First-principles data

* Ti$_3$VCo$_2$O (111) in Fd-3m: DFT (PBEsol) surface energy 2.50 J/m2
* Al2 Lu1 O6 Y1 in Ibca: hybrid DFT (HSE06) calculated least direct gap 6.25 eV, calculated band gap with spin-orbit coupling 6.16 eV
* Li6Ga5N7 in R3m, (01-12) surface: DFT (r2SCAN) (remark: may be polar) surface energy 1.42 J/m2
* Zn12As7Te2 in C2/m, (110) surface: DFT (PBEsol) work function 4.90 eV
* LiCa2ZnN in P4/mmm: DFT (r2SCAN) density 2.81 g/cm³, energy above competing phases 179 meV/atom, cohesive energy 2.84 eV/atom, states at Fermi level 0.31 per eV per atom
* Sr$_5$Ta$_4$O$_{15}$ in P-3m1: hybrid DFT (HSE06) calculated least direct gap 4.51 eV, calculated band gap with spin-orbit coupling 4.39 eV; vs observed: band gap 4.51 eV (powder, optical absorption)
* InGa$_2$AlAs$_4$ in Pmn2$_1$: the study of doping limits (r2SCAN+rVV10, against HSE06's band edges) p-type doping limit above the valence-band top -0.77 eV, n-type doping limit below the conduction-band bottom -0.33 eV
* Ba3AgPb3 in C2/m: DFT (r2SCAN) shear modulus 17 GPa, Young's modulus 41 GPa